GaSe (P63mc): theory against experiment

Volume. Calculations give 28.69 Å³/atom with GGA-PBE. In the lab it is 24.41 Å³/atom (diffraction).